| Compound | Symmetry | experimental value | Functional | Remark | Mean atomic volume [Å3/atom] |
|---|---|---|---|---|---|
| Sr2Ir2GaSi | P4mm | - | vdW-DF-cx | - | 22.3 |
| BaTeSe | Imm2 | - | PET-MAD-S 1.6 (machine-learned potential) | - | 36.1 |
| WCo3Al2 | P4/mmm | - | EAM (force field) | doubtful: it relaxed to a cell whose proportions differ from the given one's by over 8% | 13.9 |
| MgZnSiO4 | P2/m | - | r²SCAN | - | 9.0 |
| Cd4ZnS4Se | Imm2 | - | r²SCAN | - | 24.8 |
| Sn2CdTeS2 | Cmcm | - | PET-OMat-S (machine-learned potential) | - | 27.2 |
| YBiMo2N6 | C2/c | - | GGA-PBEsol | - | 15.1 |
| ScSi (scandium monosilicide) | Pnma | - | r²SCAN | - | 18.1 |
| YPt5Al2 | I4/mmm | - | GGA-PBEsol | - | 15.5 |
| NbB | I41/amd | NbB (Cmcm): volume 11.39 Å³/atom (diffraction) | r²SCAN | - | 11.4 |
| MgHg3S4 | P-4m2 | - | PET-MAD-S 1.6 (machine-learned potential) | - | 25.2 |
| Ca2FeRu3Si2P2 | C2 | - | PET-OMat-S (machine-learned potential) | - | 16.2 |
| ZrTiCu | P4/nmm | - | HSE | - | 17.5 |
| Y2Ni2Se | R-3m | - | r²SCAN | - | 20.3 |
| Ba4MgIn | P4/mmm | - | N12 | - | 47.4 |
| Nb4InAlC2 | Amm2 | - | r²SCAN | - | 15.2 |
| SrAuSn | P-6m2 | SrAuSn (Pnma): volume 25.91 Å³/atom (diffraction) | r2SCAN+SOC | - | 27.2 |
| BaSrPdAg | C2 | - | r²SCAN | - | 31.3 |
| ThAsS | P4/nmm | - | MACE-MPA-0 (machine-learned potential) | - | 22.4 |
| MgZrPd2 | Fm-3m | - | EAM (force field) | - | 18.3 |
| RuPS | P21/c | - | HSE | - | 14.7 |
| PdSe2 | Pa-3 | PdSe2 (Pbca): volume 21.20 Å³/atom (diffraction) | GGA-PBEsol | - | 19.4 |
| Ba2ZnBi2 | Ibam | volume 36.96 Å³/atom (200 K, diffraction) | r²SCAN | - | 38.0 |
| Ti3Mo2Co | P4/mmm | - | EAM (force field) | - | 15.8 |